First-principles data

Calculations on Ge2N2O (Cc) with AFQMC yield a cohesion energy of 4.754 eV per atom. With HSE06, we obtain for RhLiS2 (P-3m1) a computed band gap of 2.0 eV. With LDA, we obtain for Te (Cmmm) an electronic density of states near the Fermi level (within about 0.4 eV) of 0.591 states/eV per atom. Calculations on CuCa2O3 (Immm) (uniaxial strain ε = +0.5% along [001]) with PBEsol yield an electronic density of states near the Fermi level (within about 0.2 eV) of 0.118 states/eV per atom, a ΔE vs. the undeformed cell of 0.196 meV/atom and a uniaxial stress (tension positive) of 1.071 GPa. With SCAN+rVV10, we obtain for GdScO2 (R-3m) a largest local magnetic moment (spin contribution) of 6.838 Bohr magnetons. Calculations on CoAlGe (P4/nmm) (+1% biaxial strain in the (110) plane) with r2SCAN+rVV10 yield an electronic density of states near the Fermi level (within about 0.2 eV) of 0.334 states/eV per atom, a degree of spin polarisation around EF of 21.29 %, a largest local magnetic moment (spin contribution) of 0.659 Bohr magnetons, a ΔE vs. the undeformed cell of 2.593 meV/atom and an avg. in-plane stress (+ = tension) of 2.903 GPa. Calculations on GeSiS4 (I-4) with r2SCAN yield a V/N of 23 Å³/atom. Calculations on NbTa (Cmme) with PET-OMat-S (machine-learned potential) yield a bulk elastic modulus of 177 GPa. With PET-OMAD-S+D3(BJ) (machine-learned potential), we obtain for lithium niobate-type TiMgO3 an elastic stiffness c44 of 78.36 GPa, a Poisson's ratio (Voigt–Reuss–Hill average) of 0.296, an isotropic aggregate VP of 8.518 km s⁻¹, a transverse elastic wave velocity in the polycrystal of 4.588 km s⁻¹ and a Debye temperature derived from elastic moduli of 709.7 K. In experiments on TiMgO3 (R-3), the Debye temperature is 687 K (from elastic constants, from the density and sound velocities measured by Liebermann). In experiments on TiMgO3 (ilmenite structure, R-3), the longitudinal speed of sound is 8.38 km/s (polycrystal) and the transverse speed of sound is 4.49 km/s (polycrystal). Calculations on AcSCl (F-43m) with PBEsol yield a static εr of 12. With r2SCAN+D3(BJ), we obtain for ScHBrI (P6_3mc) a heat of formation of -1.5 eV per atom. With r2SCAN, we obtain for GaAlO2 (Imm2) an average high-frequency dielectric constant of 4.024 and a long-wavelength index of refraction (isotropic average) of 2.006. Calculations on ZnHf2N (P6_3/mmc) with HSE06 yield an electronic density of states near the Fermi level (within about 0.2 eV) of 0.278 states/eV per atom. Calculations on Cd2Ca2SiGe (Imma) with HSE06 (remark: doubtful) yield an electronic density of states near the Fermi level (within about 0.4 eV) of 0.144 states/eV per atom. Calculations on ZrHf3C4 (Cmmm) with r2SCAN yield an electronic density of states near the Fermi level (within about 0.2 eV) of 0.122 states/eV per atom. Calculations on L12 Pd3Fe (Pm-3m) with EAM (force field) yield a maximum zone-centre phonon frequency ω_max of the modelled cell of 238.8 cm-1.